Simulation summary

LaOS (Cmce) by r²SCAN → atomic volume 19.6 Å³/atom [experimental value: volume = 19.43 Å³/atom (diffraction)]
Ag3TaS4 (I-42m, #121) by r²SCAN → mass density 5.58 g cm⁻³, decomposition energy ΔE_d (compound minus competing phases) 12 meV atom⁻¹, cohesive energy of the solid 4.11 eV per atom
LiMgTeBr (Pca21, #29) by HSE → calculated lowest direct bandgap 3.78 eV
NiAg6Al2 (I4/mmm), (001) surface by the study of adsorption in HSE06+D4 (starting from r2SCAN's structures) → ΔE_O* (HSE06+D4) 1.16 eV